Crystal	Space group	System	Functional	Remark	Result	experiment
ordered Ge0.5Si1.5C3	No. 160	-	PBE	-	electronic density of states near the Fermi level (within about 0.2 eV) 0.169 states/eV per atom	-
MnFe	No. 123	-	PBEsol	doubtful	electronic density of states near the Fermi level (within about 0.2 eV) 1.476 states/eV per atom; Fermi-surface average of vF 3.303 10⁵ m/s	-
La2CoTiO6	No. 123	-	PW91+U	-	electronic density of states near the Fermi level (within about 0.2 eV) 0.234 states/eV per atom; spin polarization ratio near the Fermi energy -65.70 %; maximum spin magnetic moment on a single atom 2.646 μ_B	La2CoTiO6 (P21/c): ordered moment 2.88 μB (for Co, 1.5 K, neutron powder diffraction)
niobium phosphide	No. 225	-	WC	doubtful	electronic density of states near the Fermi level (within about 0.2 eV) 0.726 states/eV per atom; Fermi-surface average of vF 6.815 10⁵ m/s	-
TaSbSe5	No. 107	pressure: 20 GPa	optB88-vdW	-	electronic density of states near the Fermi level (within about 0.2 eV) 0.555 states/eV per atom	-
hcp elemental silver	No. 194	-1% equibiaxial strain in (0001)	revPBE+D3(BJ)	-	electronic density of states near the Fermi level (within about 0.2 eV) 0.282 states/eV per atom; Fermi-surface average of vF 13.32 10⁵ m/s; mean biaxial stress (tension positive) -2.310 GPa	-
TiMo	No. 67	-	PBE	-	electronic density of states near the Fermi level (within about 0.2 eV) 1.444 states/eV per atom	-
austenite (iron)	-	-	PBE	-	electronic density of states near the Fermi level (within about 0.2 eV) 1.469 states/eV per atom; Fermi-surface average of vF 3.754 10⁵ m/s; spin polarization ratio near the Fermi energy 13.95 %; maximum spin magnetic moment on a single atom 1.027 μ_B	ordered moment 0.7 μB (γ, for Fe, neutron diffraction)